Crystal  Space group  System  Method  Remark  Result  experiment
Ga2Co3Fe  P4/mmm  (101) surface, 8.1 Å thick film  PBEsol  -  electron work function 4.33 eV  -
dilithium tungstate(IV)  -  -  SevenNet-0+D3(BJ) (machine-learned potential)  -  V/N 10.6 Å³ per atom  volume 10.36 Å³/atom (diffraction)
Sc2AsTe  R-3m  Se substituting for Te, 1 in 7  LDA  doubtful: it includes the strain energy of another functional's geometry  ΔE_sub -0.78 eV  -
Sn2Ge6Se3STe4  Pm  -  GW (G₀W₀@PBEsol)  doubtful: the k-points may have missed a band edge, or a crossing of bands  calculated energy gap 0.36 eV  -
Ir5Cr  Amm2  (110) surface, 5.7 Å thick film  PBEsol  doubtful  electron work function 5.10 eV  -
Pd2ZrO6  P-31m  iridium atom occupying a palladium lattice site (IrPd), 1 out of 6  LDA  doubtful: it includes the strain energy of another functional's geometry  ΔE_sub -0.46 eV  -
Ni4ScMg  F-43m  manganese atom occupying a nickel lattice site (MnNi), 1 out of 16  PET-OMat-S (machine-learned potential)  -  ΔE_sub 0.46 eV  -
LiCl (lithium chloride)  F-43m  (110) surface, 15.4 Å thick film  r2SCAN  -  ionization potential 7.88 eV  -
CuTaTi  P4/nmm  neutral vacancy on the titanium sublattice (VTi), periodic cell with 24 atoms  HSE06  -  mean density of states in a window of roughly ±0.4 eV centred on EF 0.719 states/eV per atom  -
Al4HgZnPt10  Immm  -  PET-OMAD-S (machine-learned potential)  -  V/N 14.7 Å³ per atom  -
NbTeBr3  P2/c  arsenic atom occupying a tellurium lattice site (AsTe), 1 out of 8  r2SCAN+D3(BJ)  -  a 6.701 Å; length of lattice vector b 7.151 Å; cell parameter along the c axis 12.62 Å; average distance from the impurity site to the 3 nearest atoms 2.611 Å; relative change in volume per atom 0.196 %  -
CoMo5Ta6  Immm  -  EAM (force field)  -  V/N 16.5 Å³ per atom  -
InScMgCa  F-43m  -  HSE06  -  mean density of states in a window of roughly ±0.4 eV centred on EF 0.490 states/eV per atom  -
ZrHf3Se4H8  R3m  -  RPA@r2SCAN  -  formation enthalpy -0.82 eV per atom  -
TiSi4C5  Imm2  -  r2SCAN  -  a 3.116 Å; length of lattice vector b 15.78 Å; cell parameter along the c axis 4.424 Å  -
InPd3Hf2  P-3m1  cadmium atom occupying an indium lattice site (CdIn), 1 out of 6  r2SCAN  -  ΔE_sub 0.38 eV  -
RhNi5Pt4Co4  Pm  -  SevenNet-l3i5 (machine-learned potential)  -  formation enthalpy 0.06 eV per atom  -
ZnRb2AsH  P2_1/m  (010) surface, 8.4 Å thick film  r2SCAN+SOC  -  specific surface energy 0.45 J/m²  -
Ga4P3Sb  I-42m  (100) surface, 11.2 Å thick film  HSE06  doubtful: it includes the strain energy of another functional's geometry  specific surface energy 1.29 J/m²  -
PdCoLaP2  P4/nmm  (110) surface, 6.2 Å thick film  PBEsol  -  specific surface energy 1.46 J/m²  -
BiAg2NaBr6  R3  calcium atom occupying a sodium lattice site (CaNa), 1 out of 4  PET-OMat-S (machine-learned potential)  -  ΔE_sub -1.33 eV  -
Ag3Ba5  P6_3/mcm  lanthanum atom occupying a barium lattice site (LaBa) (14-fold site), 1 out of 20  PET-OMAD-S (machine-learned potential)  -  ΔE_sub 0.09 eV  -
Al3Fe4  I4/mmm  -  PBEsol  -  polycrystalline transverse sound velocity 3.405 km/s; Debye temperature from elastic wave velocities 491.3 K  -
AsP3  R3m  Se substituting for As, 1 in 16  LDA  -  mean density of states in a window of roughly ±0.4 eV centred on EF 0.239 states/eV per atom  -